Computed values

In experiments on BaCoSO (Cmcm), a = 3.988, b = 12.755, c = 6.107 Å (X-ray powder diffraction, on the paper's own axes).
Q: What does GGA-PBEsol give for BaCoSO (Cmcm) (+2.25% uniaxial strain along [010])?
A: The a is 3.851 Å, the unit-cell edge length b is 12.78 Å, the c is 5.997 Å, the mass density is 5.498 g/cc, the ⟨dNN⟩ is 2.229 Å and the minimum first-shell distance around S is 2.264 Å.

Task: estimate the GGA-PBEsol result for Ni3AgAl4 (Cmmm, #65) (biaxial ε∥ = +1.5%, (001) plane).
Answer: a 6.152 Å, unit-cell edge length b 12.01 Å, c 2.796 Å, mass density 6.298 g/cc, ⟨dNN⟩ 2.544 Å and minimum first-shell distance around Ni 2.514 Å

Q: What does GGA-PBEsol give for ordered InP0.5As0.5 (P-4m2, #115) ([001] axis strained uniaxially by +0.75%)?
A: The a is 4.223 Å, the c is 6.018 Å, the mass density is 5.191 g/cc, the ⟨dNN⟩ is 2.579 Å, the minimum first-shell distance around In is 2.564 Å and the maximum distance from In to its first-shell neighbors is 2.622 Å.

Task: estimate the GGA-PBE result for Mg2SiGeO6 (R3).
Answer: a 4.977 Å, c 13.20 Å, mass density 4.315 g/cc and ⟨dNN⟩ 1.869 Å

Q: What does GGA-PBEsol give for ScYAl2N4 (P2/m, #10)?
A: The a is 5.320 Å, the unit-cell edge length b is 3.118 Å, the c is 5.400 Å, the mass density is 4.801 g/cc, the ⟨dNN⟩ is 2.142 Å and the lattice angle β of the conventional cell is 109.7 degrees.

Q: What does r²SCAN give for Zn2HfSiO6 (R3, #146) (pressurized to 4 GPa)?
A: The a is 5.034 Å, the c is 13.34 Å, the mass density is 7.372 g/cc, the ⟨dNN⟩ is 1.851 Å and the mean bond length between the Si site and its 6 nearest neighbours is 1.795 Å.

In experiments on unstrained MgO (magnesia, Fm-3m), the density is 3.58 g/cm³.
Task: estimate the GGA-PBEsol result for wurtzite MgO (P63mc) (+1% biaxial strain in the (11-20) plane).
Answer: a 3.317 Å, c 5.066 Å, mass density 2.801 g/cc, ⟨dNN⟩ 1.979 Å, minimum first-shell distance around O 1.979 Å and maximum distance from O to its first-shell neighbors 1.996 Å

Task: estimate the r²SCAN result for ordered Ba0.5Sr0.5Hf0.5Zr0.5O3 (P2/m, #10).
Answer: a 5.859 Å, unit-cell edge length b 4.177 Å, c 5.862 Å, mass density 6.837 g/cc, ⟨dNN⟩ 2.219 Å and lattice angle β of the conventional cell 90.33 degrees

Q: What does GGA-PBEsol give for ordered Cs0.25Rb0.75H (Pm-3m, #221)?
A: The a is 6.032 Å, the mass density is 2.976 g/cc, the ⟨dNN⟩ is 3.016 Å, the minimum first-shell distance around Rb is 3.016 Å and the maximum distance from Rb to its first-shell neighbors is 3.016 Å.

Task: estimate the GGA-PBEsol result for Y3Ge6N11 (P4bm).
Answer: a 10.23 Å, c 5.097 Å, mass density 5.331 g/cc, ⟨dNN⟩ 1.902 Å, minimum first-shell distance around N 1.779 Å and maximum distance from N to its first-shell neighbors 1.866 Å

Task: estimate the GGA-PBE result for Na4AgCl5 (Immm) (-1% uniaxial strain along [010]).
Answer: a 4.032 Å, unit-cell edge length b 5.607 Å, c 20.03 Å, mass density 2.766 g/cc, ⟨dNN⟩ 2.803 Å and minimum first-shell distance around Na 2.803 Å

Task: estimate the GGA-PBEsol result for NbMnN (I41md, #109).
Answer: a 4.136 Å, c 7.963 Å, mass density 7.892 g/cc, ⟨dNN⟩ 1.998 Å, minimum first-shell distance around Nb 2.073 Å and maximum distance from Nb to its first-shell neighbors 2.134 Å

Q: What does GGA-PBE give for ordered CuFeAs0.5Sb0.5 (P4mm, #99)?
A: The a is 3.832 Å, the c is 6.178 Å, the mass density is 7.971 g/cc and the ⟨dNN⟩ is 2.571 Å.

Task: estimate the GGA-PBEsol result for FePtNi (P3m1, #156) (biaxial ε∥ = +0.8%, (11-20) plane).
Answer: a 2.652 Å, c 6.304 Å, mass density 13.48 g/cc, ⟨dNN⟩ 2.514 Å, minimum first-shell distance around Ni 2.459 Å and maximum distance from Ni to its first-shell neighbors 2.684 Å

Task: estimate the GGA-PBE result for NbMoCN (P3m1, #156) (P3m1 configuration, 25% heteroatomic pairs).
Answer: a 2.965 Å, c 5.527 Å, mass density 8.479 g/cc and ⟨dNN⟩ 2.178 Å

Task: estimate the GGA-PBE result for V2SiN2S2 (P-6m2) (-1.6% biaxial strain in the (0001) plane).
Answer: a 2.972 Å, c 10.43 Å, mass density 4.625 g/cc, ⟨dNN⟩ 2.062 Å, minimum first-shell distance around N 1.716 Å and maximum distance from N to its first-shell neighbors 2.148 Å

Q: What does GGA-PBEsol give for Ga3AlIn2N6 (P31m)?
A: The a is 5.692 Å, the c is 5.333 Å, the mass density is 6.101 g/cc and the ⟨dNN⟩ is 1.950 Å.

Q: What does GGA-PBE give for LaFeAl2O6 (P4/mmm, #123)?
A: The a is 3.742 Å, the c is 7.438 Å, the mass density is 5.497 g/cc and the ⟨dNN⟩ is 2.002 Å.

Q: What does GGA-PBEsol give for ordered K0.5Li0.5TaO3 (C2, #5) (biaxial ε∥ = -1%, (010) plane)?
A: The a is 5.216 Å, the unit-cell edge length b is 9.601 Å, the c is 5.427 Å, the mass density is 6.159 g/cc, the ⟨dNN⟩ is 2.027 Å and the minimum first-shell distance around K is 2.583 Å.

Task: estimate the GGA-PBEsol result for Fe3CoPd4Ni4 (Pmm2) (+0.8% biaxial strain in the (001) plane).
Answer: a 3.652 Å, unit-cell edge length b 3.661 Å, c 11.00 Å, mass density 10.02 g/cc, ⟨dNN⟩ 2.553 Å and minimum first-shell distance around Co 2.546 Å

Q: What does r²SCAN give for LaPd2As2 (I4/mmm) (+3% biaxial strain in the (001) plane)?
A: The a is 4.459 Å, the c is 10.09 Å, the mass density is 8.303 g/cc, the ⟨dNN⟩ is 2.701 Å, the minimum first-shell distance around As is 2.503 Å and the maximum distance from As to its first-shell neighbors is 2.566 Å.

Task: estimate the GGA-PBEsol result for MnFe2Pt4Ni5 (P4mm, #99).
Answer: a 3.755 Å, c 10.60 Å, mass density 13.78 g/cc, ⟨dNN⟩ 2.538 Å, minimum first-shell distance around Pt 2.614 Å and maximum distance from Pt to its first-shell neighbors 2.661 Å

Q: What does GGA-PBEsol give for ordered HfGe0.5Si0.5O4 (I-4, #82) (biaxial ε∥ = +1.6%, (001) plane)?
A: The a is 4.856 Å, the c is 10.27 Å, the mass density is 8.032 g/cc, the ⟨dNN⟩ is 1.801 Å, the minimum first-shell distance around Ge is 1.784 Å and the maximum distance from Ge to its first-shell neighbors is 1.784 Å.

Task: estimate the GGA-PBEsol result for Cd5S3Se2 (R3m) (+2% biaxial strain in the (0001) plane).
Answer: a 4.278 Å, c 50.54 Å, mass density 5.075 g/cc, ⟨dNN⟩ 2.560 Å, minimum first-shell distance around Cd 2.531 Å and maximum distance from Cd to its first-shell neighbors 2.644 Å